Simulation summary

Q: What does AFQMC on the volume (with the RPA's size correction and r²SCAN's curve) give for rock-salt cesium hydride (Fm-3m)?
A: The volume from auxiliary-field quantum Monte Carlo is 31.29 Å3/atom.
As measured, CsH (Fm-3m) has a volume of 32.40 Å³/atom (diffraction).

Task: estimate the AFQMC on the volume (with the RPA's size correction and r²SCAN+rVV10's curve) result for Cs2SnAs2 (Ibam).
Answer: volume from auxiliary-field quantum Monte Carlo 39.31 Å3/atom and B_AFQMC 19 GPa
As measured, it has a volume of 39.40 Å³/atom (diffraction).